GGA-PBEsol gives a neutral tellurium antisite on the tin site in a sheet of SnSb2Te4 (28 atoms per supercell, pure elements as reference) a defect formation energy of 1.51 eV.
GGA-PBE predicts that the (100) surface of CoNiGeSi (space group P21) (13.7 Å film) has a mean distance to the closest neighbouring atom of 2.314 angstrom, a film thickness t from the outermost nuclear positions of 13.16 angstrom and a separation of the closest pair of atoms of 2.210 angstrom.
HSE06@PBE predicts that N substituting for O (next to 2 Al and 2 Y) in YAlO3 (space group R32) (16.7% N) has a calculated largest energy gap near the Fermi level of 2.601 eV, a calculated gap between the highest occupied and lowest unoccupied levels of 1.880 eV, a M_tot per cell of 1 μB and a largest single-site spin moment (m_max) of 0.249 μB.
PBEsol+D3(BJ) gives the (110) surface plane of gallium phosphide (GaP) (3.8 Å thick) a conduction band minimum below the vacuum level of 3.86 eV. As measured, it has an electron affinity of 3.74 eV ((110) face, photoemission ionisation energy less the band gap).
LDA gives the (010) surface plane of CsK4 (space group C2/m, #12) (7.4 Å thick) a mean distance to the closest neighbouring atom of 4.350 angstrom, a film thickness t from the outermost nuclear positions of 5.259 angstrom and a separation of the closest pair of atoms of 4.251 angstrom.
GGA-PBE gives the (0001) surface plane of InGaO3 (space group R-3, #148) (9.5 Å thick) a valence band maximum below the vacuum level of 6.26 eV.
LDA predicts that the (10-11) surface plane of alpha-molybdenum diboride (space group P6/mmm, #191) (6.1 Å thick) has an electronic DOS in a window of about ±0.2 eV centered on the Fermi energy of 0.399 states/eV per atom.
r²SCAN predicts that the (110) surface plane of W2MoSi6 (space group I4/mmm, #139) (6.8 Å thick) has an electronic DOS in a window of about ±0.2 eV centered on the Fermi energy of 0.602 states/eV per atom.